Compound; Space group; Case; Theory; Remark; Result; lab value
Ca3SnTe4; P4/mmm; temperature: 300; GGA-PBEsol; -; κ_L along the c axis at room temperature from the phonon BTE with PBEsol 3.47 W/mK; -
BaAg2SiSe4; I-42m; -; r²SCAN+rVV10; -; volume 25.7 Å³/atom; -
titanite-type CaAlSiO4F; -; -; r²SCANh; without LO-TO splitting; highest-frequency Γ mode without LO–TO splitting 992 cm^-1; -
NdBiO2Cl2; P4/nmm; -; HSE06; 4f levels left out; calculated bandgap energy 3.73 eV; -
Th2In; I4/mcm; -; r²SCAN; -; calculated bandgap energy 0.00 eV; -
HgGe2Sb2(10-14) surface; R-3m; -; r²SCAN+rVV10; -; workfunction 4.78 eV; -
AsTeSe2; P1; -; HSE06; -; heat of formation -0.08 eV/atom; -
alumotantite (aluminum orthotantalate); -; -; harmonic phonons in HSE06 (as a correction to r²SCAN's); -; "⟨ω_ph⟩ (HSE06) 434.6 cm^-1; vibrational zero-point energy (ZPE) with the HSE06 hybrid functional 80.8 meV per atom; wavenumber of the softest cell-doubling phonon with the HSE06 hybrid functional (negative when imaginary) 50 cm^-1; upper limit of the HSE06 phonon spectrum 879 cm^-1"; -
cubic calcium metastannate; -; -; r²SCAN; -; magnetic moment 0.00 μ_B/atom; -
Cu(IO3)2; P21; -; HSE06; without scattering by spins; "phonon thermal conductivity along a at room temperature from the BTE with HSE06 force constants 1.44 W/mK; lattice thermal conductivity along the b axis at room temperature from the Boltzmann transport equation with HSE06 0.95 W/mK; BTE-predicted c-direction phonon thermal conductivity κ_ph at room temperature in HSE06 1.38 W/mK; mean phonon thermal conductivity κ_ph at room temperature for isotopically pure material (Boltzmann transport, HSE06) 1.28 W/mK; κ_ph at room temperature along the most thermally conductive direction, from the BTE at the HSE06 level 1.78 W/mK"; -
CdBeSe2; I-42d; temperature: 300; r²SCAN+rVV10; -; κ_L,c(300 K) from DFT (r2SCAN) + phonon BTE 6.32 W/mK; -
Zr3WN6; Iba2; -; r²SCAN; -; r2SCAN high-frequency relative permittivity 9.99; -
ZnAlAsS; R3m; -; r²SCAN+rVV10; -; magnetic moment 0.00 μ_B/atom; -
melilite-type Y2Be2GeO7; -; -; r²SCAN; -; "elastic shear modulus 88 GPa; modulus of elasticity 225 GPa"; -
MgHg2; I4/mmm; -; the bands' velocities (r²SCAN, with PBEsol's spin-orbit correction); -; unscreened free-carrier plasma energy (r2SCAN meta-GGA, any SOC correction included) 6.44 eV; -
SrLaMgTaO6(11-1) surface; P2_1; -; r²SCAN; -; surface energy σ 1.44 J/m2; -
Sc5Si3; P6_3/mcm; -; phonons alone in r²SCAN, at 300 K; -; "r2SCAN electron mean free path at room temperature, including any spin-orbit correction 3.7 nm; r2SCAN electron-phonon resistivity at room temperature, SOC-corrected where applicable 93.64 μΩ cm"; -
CdGaAsS(11-20) surface; R3m; -; r²SCAN; -; ionisation energy 5.60 eV; -
Zr3SiO8; I-42m; -; PBE0; -; magnetic moment 0.00 μ_B/atom; -
Fe; Im-3m; no spin; r²SCAN; -; volume 10.1 Å³/atom; Fe (Im-3m): volume 11.78 Å³/atom (diffraction)
yttrium orthotantalate; I4_1/amd; -; r²SCAN+rVV10; -; "max. AOFM for longitudinal acoustic waves 1.74 10⁻¹⁵ s³/kg; maximum Brillouin figure of merit n⁷p²/(ρv) 94.0 10⁻⁹ m² s/kg; pressure coefficient of the mean refractive index 2.21 10⁻³ per GPa; highest photoelastic stress coefficient 14.92 per TPa"; -
niningerite (magnesium monosulfide); -; -; r²SCAN+rVV10; -; "volumetric mass density 2.68 g/cm³; decomposition energy ΔE_d (compound minus competing phases) -846 meV per atom; cohesion energy 4.15 eV/atom"; density 2.68 g/cm³ (pycnometry), cohesive energy 185 kcal/mol (six-coordinate structure)
YPtF7; P2_1/c; -; r²SCAN0; -; "electronic dielectric constant 2.42; lowest Γ-point optical vibrational wavenumber 68 cm^-1; max. Gamma-point phonon frequency (incl. LO/TO splitting) 695 cm^-1"; -
Cu7V6O19; P-1; -; Boltzmann equation in r²SCAN+U; -; "off-diagonal share of the phonon thermal conductivity at room temperature in an r2SCAN+U BTE calculation 23.53 %; r2SCAN+U average phonon linewidth-to-frequency ratio at room temperature 5.5 %"; -